First-principles data

Task: estimate the PBE result for CdZnSnGeO6 (R3) (remark: doubtful).
Answer: orientationally averaged effective hole mass (harmonic average) 3.294 mₑ

Q: What does r2SCAN give for substitutional Zn on the Al site in TiSi2-type RuAl2 (1 out of 16)?
A: The substitutional energy is 1.26 eV.

Q: What does PBE give for substitutional Mn on the Fe site in B2 CoFe (Pm-3m) (1 out of 16)?
A: The lattice parameter along the a axis is 2.849 Å, the avg. dopant–NN distance (8 neighbors) is 2.486 Å and the ΔV_atom/V_atom is 0.316 %.

Task: estimate the r2SCAN+D3(BJ) result for a nanosheet of NiGa2S4 (P-3m1) (layer count 2) (remark: not the ground state).
Answer: largest local spin magnetic moment μ_spin 1.385 μ_B

Q: What does MACE-MPA-0+D3(BJ) (machine-learned potential) give for Bi3Te2Se (P3m1)?
A: The elastic tensor component C44 is 26.45 GPa and the ν_VRH is 0.313.

Task: estimate the optB88-vdW result for the (010) facet of HfNb2TiC4 (C2/m) (4.7 Å slab).
Answer: electronic density of states near the Fermi level (within about 0.2 eV) 0.589 states/eV per atom

Task: estimate the rev-vdW-DF2 result for the (100) surface of NbAs (I41md) (3.5 Å film) (remark: doubtful: it includes the strain energy of another functional's geometry).
Answer: γ_surf 1.98 J m⁻²

Task: estimate the PBE result for AlSb (F-43m).
Answer: longitudinal sound speed in the polycrystalline material 4.650 km/s, transverse acoustic velocity vT in polycrystalline form 2.664 km/s and ΘD (elastic) 283.4 K
As measured, AlSb (F-43m) has a longitudinal speed of sound of 4.85 km/s (298 K), a transverse speed of sound of 2.84 km/s and a Debye temperature of 292 K (zincblende, 300 K).

Task: estimate the revPBE result for the (010) surface of FeB-type YNi (Pnma) (4.1 Å film) (remark: doubtful: it includes the strain energy of another functional's geometry).
Answer: γ_surf 1.11 J m⁻²

Q: What does PBE give for the (11-20) facet of ordered KCl0.5Br0.5 (R-3m) (6.6 Å slab)?
A: The γ_surf is 0.25 J m⁻².

Q: What does PBEsol give for W?
A: The mean atomic volume is 15.7 A^3/atom.
Experiment gives it a volume of 15.85 Å³/atom (diffraction).

Q: What does PET-OMAD-S (machine-learned potential) give for the (11-20) facet of Al2CTe (R3m) (7.3 Å slab)?
A: The γ_surf is 0.55 J m⁻².

Task: estimate the PET-MAD-S 1.6 (machine-learned potential) result for a neutral Ti vacancy (site 3 of 3) in Nb3Ti5Si8 (Cmmm) (32-atom cell, μi = μi(pure element)).
Answer: formation energy 1.67 eV

Task: estimate the PBE result for the (11-20) facet of Si2CGe (P3m1) (5.2 Å slab).
Answer: mean NN distance 2.004 Å, film thickness (nucleus to nucleus) 4.656 Å and minimum interatomic distance 1.801 Å

Q: What does PBEsol give for the (11-20) facet of ordered Ga0.5Al0.5P (R3m) (3.9 Å slab)?
A: The conduction band minimum below the vacuum level is 3.85 eV.

Task: estimate the SCAN result for α-Sc.
Answer: electronic density of states near the Fermi level (within about 0.2 eV) 1.825 states/eV per atom and average Fermi velocity 2.540 10⁵ m/s